DFT results

| compound | space group | functional | remark | volume [Å³ per atom] | observed |
|---|---|---|---|---|---|
| Ga5AlN6 | P31m | PBEsol | - | 11.2 | - |
| GePt2Si | P4mm, tetragonal | MACE-MPA-0 (machine-learned potential) | - | 15.3 | - |
| Al2GeNi9 | P-3m1, trigonal | PBEsol | - | 10.9 | - |
| Si3Sn | P-4m2, tetragonal | SevenNet-0 (machine-learned potential) | - | 23.3 | - |
| matlockite-type BaFI | P4/nmm | PBE | - | 30.1 | volume = 28.74 Å³/atom (diffraction) |
| O5TaV | P1, triclinic | PBEsol | - | 12.9 | O5TaV (Pnma): volume = 16.19 Å³/atom (diffraction) |
| GaAlSbBi | R3m | MACE-MPA-0 (machine-learned potential) | - | 31.5 | - |
| rhombohedral LiNbO3 | R3c, rhombohedral | PBEsol | - | 10.5 | volume = 10.55 Å³/atom (diffraction) |
| In3P2Sb | I-4m2, tetragonal | MACE-MPA-0 (machine-learned potential) | - | 29.6 | - |
| MoW2 | Cmmm, orthorhombic | PET-MAD-S 1.6 (machine-learned potential) | - | 15.9 | - |
| La2ThIr3Cd3 | Amm2 | PBEsol | - | 22.1 | - |
| rock salt PSc | Fm-3m, cubic | PBE | - | 18.7 | volume = 18.74 Å³/atom (diffraction) |
| HfNbSe4 | P2/m, monoclinic | PBE+D3(BJ) | - | 22.2 | - |
| Ag2H4Pd | I4/mmm, tetragonal | SevenNet-0 (machine-learned potential) | doubtful: it relaxed to a cell whose proportions differ from the given one's by over 8% | 10.9 | - |
| CuO3Sr2 | Immm, orthorhombic | PBE | - | 15.0 | volume = 14.54 Å³/atom (diffraction) |
| TiGeSi | Fdd2 | r2SCAN | - | 14.9 | - |
| As2CaPd2 | P4/mmm, tetragonal | r2SCAN | - | 19.2 | - |
| S2Sb2SnTe2 | R3m, rhombohedral | optB88-vdW | - | 30.0 | - |
| NbO5V | Cm, monoclinic | MACE-MPA-0 (machine-learned potential) | - | 13.7 | - |
| C7Ge5 | Cm, monoclinic | r2SCAN | - | 12.3 | - |
| NbFeSb | F-43m | PET-OMat-S (machine-learned potential) | - | 17.7 | - |
| AlMgO4Sc | Imma, orthorhombic | LDA | - | 10.4 | - |
| Hf2O8SiSn | I-4m2, tetragonal | MACE-MPA-0+D3(BJ) (machine-learned potential) | - | 12.1 | - |
| Ag3Ga3Ta2 | P-4m2, tetragonal | LDA | - | 15.8 | - |